AgAl₂Te₄ (P4̄2m)
functional: LDA
remark: without LO-TO splitting
highest zone-center phonon: 352 cm⁻¹

Zr₄Si₄Te₂SeS (Aem2)
functional: PBEsol
volume: 19.3 Å³ per atom

A-type Y₂O₃
functional: HSE06
calculated smallest direct gap: 6.083 eV
hole mass (harmonic mean over directions): 0.895 m_e
expt.: Y2O3 (Ia-3): band gap 5.6 eV (approximate)

LaCrRh₆ (P4/mmm)
functional: HSE06
elastic constant C33: 260.5 GPa
elastic constant C44: 86.38 GPa
Poisson's ratio (Hill average): 0.302
longitudinal speed of sound in a polycrystal: 5.276 km/s
transverse speed of sound in a polycrystal: 2.812 km/s
elastic Debye temperature: 378.8 K

Li₄SrCS (P6̄m2)
functional: r2SCAN
volume: 17.5 Å³ per atom

ZrTiCo₂ (Fm3̄m)
functional: r2SCAN
formation energy: -0.35 eV per atom

ZrNbGe (P4/nmm)
functional: MACE-MPA-0 (machine-learned potential)
bulk modulus: 156 GPa

In₆P₂AsSb₃ (P3m1)
functional: PBEsol
elastic constant C44: 19.04 GPa
Poisson's ratio (Hill average): 0.298
Vickers hardness (empirical estimate): 3.538 GPa
longitudinal speed of sound in a polycrystal: 3.875 km/s
transverse speed of sound in a polycrystal: 2.077 km/s
elastic Debye temperature: 221.4 K

Pt₄Co₄Ga (I4/mmm)
functional: MACE-MPA-0 (machine-learned potential)
elastic constant C44: 128.2 GPa
Poisson's ratio (Hill average): 0.314
longitudinal speed of sound in a polycrystal: 4.771 km/s
transverse speed of sound in a polycrystal: 2.486 km/s
elastic Debye temperature: 347.0 K

Cs₂PtC₆N₆ (P3̄1m)
functional: HSE06
remark: doubtful
electron effective mass: 4.65 electron masses

Sr4Ti4O11 (Amm2)
functional: r2SCAN
volume: 12.7 Å³ per atom

In₃Ga₅N₇Sb (Pm)
functional: r2SCAN
mean distance from the N site to its 4 nearest neighbours: 2.047 Å

LaNiO6I (P312)
functional: HISS
volume: 13.3 Å³ per atom

Mg₂TiVIr₂Zn₂ (P4̄m2)
functional: rev-vdW-DF2
volume: 14.8 Å³ per atom

InBi (P-6m2), +2% uniaxial strain along [0001]
functional: HSE06
remark: doubtful: it relaxed to a cell whose proportions differ from the given one's by over 8%
volume: 29.6 Å³ per atom
expt.: unstrained InBi (P4/nmm): volume 29.88 Å³/atom (diffraction)

In₄AlPAs₄ (Imm2)
functional: LDA
calculated band gap: 0.00 eV

C₂₀H₁₄N₂O₈ (P1̄), at 4 GPa
functional: rVV10
lowest optical phonon at the zone centre (negative if imaginary): 57.41 cm⁻¹

ScInS₂ (P6₃/mmc), +0.5% biaxial strain in the (10-10) plane
functional: r2SCAN
volume: 22.7 Å³ per atom

UV2 (Fd-3m), +4.5% uniaxial strain along [001]
functional: PBEsol+SOC
volume: 15.9 Å³ per atom

CdAl₄P₄Te (R3m)
functional: AM05
remark: doubtful: the gap is so narrow that the bands may be crossed or inverted
calculated smallest direct gap: 0.793 eV

RbReF6 (Fm-3m)
functional: SevenNet-0 (machine-learned potential)
remark: without LO-TO splitting
highest zone-center phonon: 609 cm⁻¹

CdHg3S4 (R3m), -2.4% uniaxial strain along [11-20]
functional: GAM
volume: 27.6 Å³ per atom

Cd₂SnGeP₂Bi₂ (C2)
functional: PET-OMat-S (machine-learned potential)
volume: 30.7 Å³ per atom

Sc₄BiSe₃ (P2/c)
functional: HSE06
calculated band gap: 0.00 eV

δ-K₃AlF₆, -2% biaxial strain in the (001) plane
functional: r2SCAN
energy relative to the unstrained cell: 6.165 meV/atom
mean in-plane stress, positive in tension: -2.797 GPa

Zn₄S₂SeTe (R3m)
functional: PET-OMat-S (machine-learned potential)
remark: without LO-TO splitting
highest zone-center phonon: 238 cm⁻¹

C4H10Cl2N6O4Zn (P21/c), at 8 GPa
functional: HSE06
calculated band gap: 5.95 eV

C₂H₁₈CdN₂O₁₂S₂ (P1̄)
functional: B3LYP+SOC
calculated band gap: 6.68 eV

YGeNO₂ (I2₁2₁2₁), on the lattice of YTiNO2
functional: DSH
calculated smallest direct gap: 2.570 eV

VPtSe₂Te₂ (Cm), spins parallel
functional: rVV10
density of states within about 0.4 eV of the Fermi level: 0.504 states/eV per atom
spin polarisation near the Fermi level: 42.18 %
largest spin moment on one atom: 0.981 μB

MgCdSnPbS₄ (I4̄)
functional: HSE06
calculated band gap: 1.49 eV

MoNi₃ (Pmmn), -1.2% biaxial strain in the (010) plane
functional: HSE06
calculated band gap: 0.00 eV